Calculated properties

Cu₂CdGeS₃Se (Cm, No. 8) by DFT-PBEsol -> volume 20 Å^3/atom
Zr₂FeRh (P4/mmm, No. 123) by DFT-PBEsol -> volume 16 Å^3/atom
CdHg₄S₃Te₂ (Imm2, No. 44) by DFT-r2SCAN -> volume 30 Å^3/atom
MgHg₂Zn₂Se₅ (C222₁, No. 20) by SOGGA -> volume 25 Å^3/atom
Cu6Hf2TaAs6 (P-31m), -1.5% biaxial strain in the (11-20) plane by DFT-r2SCAN -> volume 16 Å^3/atom
HfSnS₃Te (P3m1, No. 156) by r2SCAN+rVV10 -> volume 25 Å^3/atom
Al₂InGa₅As₇Sb (Pm, No. 6), -1% uniaxial strain along [001] by MACE-MPA-0 (machine-learned potential) -> volume 25 Å^3/atom
AgInTe2 (I-42d), at 3 GPa by MACE-MPA-0 (machine-learned potential) -> volume 33 Å^3/atom; vs experimental value: AgInTe2 (I-42d) at ambient pressure: volume 33.02 Å³/atom (diffraction)